Simulation summary

formula & space group & system & method & remark & result & measured \\
\hline
tetragonal CaPtN & P4₂/mmc, #131 & in the unit cell of BaPtN & r2SCAN-L & - & density of states within about 0.2 eV of the Fermi level 0.336 states/eV per atom & - \\
orthorhombic Pd₅AuBi₄ & Immm, #71 & shear strain of +1.5% between the [010] and [001] directions & PET-OMAD-S (machine-learned potential) & - & energy relative to the unstrained cell 0.190 meV/atom; shear stress 0.225 GPa & - \\
rhombohedral CsCuTlBi & R3m, #160 & - & MACE-MPA-0 (machine-learned potential) & - & lowest optical phonon at the zone centre (negative if imaginary) 43.26 cm⁻¹ & - \\
Nb3Al4 & I4/mmm & - & PET-OMAD-S (machine-learned potential) & without LO-TO splitting & highest zone-center phonon frequency 317 cm⁻¹ & - \\
monoclinic Cd₃Be₃Se₂Te₄ & Cm, #8 & - & HSE06 & - & formation energy -0.57 eV per atom & - \\
orthorhombic Hf₃NbRu₃Co & Amm2, #38 & - & MACE-MPA-0 (machine-learned potential) & without LO-TO splitting & highest zone-center phonon frequency 200 cm⁻¹ & - \\
trigonal CrTiNbN₃ & P3m1, #156 & - & PBEsol & - & volume 9.4 Å³ per atom & - \\
orthorhombic LiCa₅Hg₅Sn & Imm2, #44 & - & HISS & - & density of states within about 0.4 eV of the Fermi level 0.397 states/eV per atom & - \\
monoclinic Ga₃BP₂Sb₂ & Cm, #8 & shear strain of +1.5% between the [100] and [010] directions & SevenNet-l3i5 (machine-learned potential) & - & energy relative to the unstrained cell 0.480 meV/atom; shear stress 0.465 GPa & - \\
CdI2-type NiTe₂ & - & - & LDA & doubtful: it includes the strain energy of another functional's geometry & formation energy -0.22 eV per atom & formation enthalpy = -21 kcal/mol (298 K) \\
trigonal Hg₃Zn₅S₆Se₂ & P3m1, #156 & under biaxial strain of +1.6% in the (0001) plane & Stillinger-Weber (force field) & - & volume 22.7 Å³ per atom & - \\
tetragonal Y₂Sb & P4/nmm, #129 & - & r²SCAN & - & bulk modulus 65 GPa & - \\
orthorhombic In₃Al₂Sb₄As & Imm2, #44 & - & PET-OMat-S (machine-learned potential) & - & elastic Debye temperature 223.7 K & - \\
trigonal MgBe₂Zn₃Te₆ & P3m1, #156 & - & r²SCAN & - & formation energy -0.57 eV per atom & - \\
triclinic C₁₆H₄Cl₄Bi₄ & P1̄, #2 & - & r²SCAN & doubtful: it includes the strain energy of another functional's geometry & formation energy 0.32 eV per atom & - \\
tetragonal BaMn₂Ge₂ & I4/mmm, #139 & FM & vdW-DF2 & - & density of states within about 0.4 eV of the Fermi level 0.772 states/eV per atom; spin polarisation near the Fermi level -31.08 %; largest spin moment on one atom 2.425 μB & BaMn2Ge2 (I4/mmm): ordered moment = 3.66 μB (for Mn, 2 K, neutron powder diffraction) \\
rock-salt TlCl & - & under biaxial strain of +1% in the (110) plane & HSE06 & without LO-TO splitting & highest zone-center phonon frequency 62 cm⁻¹ & unstrained TlCl (Pm-3m): zone-centre TO phonon = 63 cm⁻¹ (infrared reflectivity oscillator fit) \\
fcc Rn & - & initial space group R3̄m & rVV10 & - & energy relative to the fcc structure 0.02 meV/atom; Poisson's ratio (Hill average) 0.290 & - \\
tetragonal CoNi₅ & P4/mmm, #123 & - & PET-OMat-S (machine-learned potential) & - & volume 10.8 Å³ per atom & - \\
triclinic C₄₈H₂₆N₂₀ & P1̄, #2 & under an applied pressure of 4.5 GPa & rVV10 & - & volume 9.0 Å³ per atom & C48H26N20 (P-1) at ambient pressure: volume = 10.90 Å³/atom (200 K, diffraction) \\
rhombohedral BeCd₃TeSe₃ & R3m, #160 & - & r²SCAN & - & mean electron effective mass 0.14 electron masses & - \\
hexagonal YFe₂C₆ & P6/mmm, #191 & in the unit cell of YFe₂O₆ & HSE06 & - & largest spin moment on one atom 3.484 μB & - \\
orthorhombic FeNi₅ & Cmmm, #65 & - & EAM (force field) & without LO-TO splitting & highest zone-center phonon frequency 315 cm⁻¹ & - \\
orthorhombic KNi₂Sb₂P₂ & Immm, #71 & shear strain of +4.5% between the [010] and [001] directions & PBEsol & - & density of states within about 0.2 eV of the Fermi level 0.408 states/eV per atom; energy relative to the unstrained cell 2.491 meV/atom; shear stress 0.736 GPa & - \\